At the DFT-r2SCAN level, Zn substituting for Pd in La2CoPdC (space group P4/mmm) (1 in 6) shows an energy of substitution of 0.89 eV.
At the WC level, a (1 0 0) slab of orthorhombic NbRu5 (space group Cmmm, no. 65) (7.6-Å-thick slab) (remark: doubtful: it includes the strain energy of another functional's geometry) shows a surface energy γ of 3.23 J/m².
According to HISS, Br substituting for Se (site 1 of 3) in TaSn2S3Se3 (space group P3m1) (8.33% Br) has a density of states within about 0.4 eV of the Fermi energy of 0.278 states/eV per atom.
At the DFT-HSE06 level, Ge substituting for O in alpha-AgGaO2 (space group R-3m, no. 166) (1 of 14 replaced) shows a computed maximum gap around the Fermi energy of 1.193 eV and a computed energy separation between the highest filled and lowest empty states of 0.151 eV. In the lab, undoped AgGaO2 (R-3m) shows an optical gap of 2.4 eV (powder, optical onset).